{"formula": "Cs2TlScCl6", "sg": "P4/mmm", "xc": "DFT-PBEsol", "calculated band gap [eV]": 0.0}
{"formula": "spinel ZnGa2O4", "sg": "Fd-3m", "case": "+0.5% biaxial strain in the (001) plane", "xc": "DFT-r2SCAN", "calculated band gap [eV]": 3.1}
{"formula": "Ta5Ga6", "sg": "Cmmm, orthorhombic", "case": "at 10 GPa", "xc": "DFT-PBEsol", "calculated band gap [eV]": 0.0}
{"formula": "InAlO3", "sg": "R3c, rhombohedral", "xc": "DFT-HSE06", "calculated band gap [eV]": 4.2}
{"formula": "Pb2Sn2SeS3", "sg": "Cmmm, orthorhombic", "xc": "DFT-HSE06", "calculated band gap [eV]": 0.0}
{"formula": "Ag2GeS3", "sg": "Cmc21, orthorhombic", "case": "+2.4% (100) biaxial strain", "xc": "DFT-HSE06", "calculated band gap [eV]": 1.5, "expt.": "unstrained Ag2GeS3 (Cmc21): band gap 1.98 eV (optical absorption edge)"}
{"formula": "Cr2Mn3Al", "sg": "P4/mmm, tetragonal", "case": "-0.75% (100) biaxial strain", "xc": "DFT-r2SCAN", "calculated band gap [eV]": 0.0}
{"formula": "Sn7Ge5Pb2", "sg": "Cm, monoclinic", "xc": "N12", "calculated band gap [eV]": 0.0}
{"formula": "tetragonal TaRu", "case": "at 12 GPa", "xc": "LAK", "calculated band gap [eV]": 0.0}
{"formula": "MgPt2Al", "sg": "P4/mmm, tetragonal", "case": "ε_[001] = +0.5%, uniaxial", "xc": "DFT-PBEsol", "calculated band gap [eV]": 0.0}
{"formula": "ZnAlSbSe", "sg": "R3m, rhombohedral", "xc": "DFT-r2SCAN", "calculated band gap [eV]": 0.6}
{"formula": "Ga2SbAs", "sg": "Cm, monoclinic", "case": "Cm ordered phase, 54% dissimilar pairs", "xc": "DFT-HSE06", "calculated band gap [eV]": 0.2, "expt.": "GaAs0.5Sb0.5 (alloy, F-43m): band gap 0.81 eV"}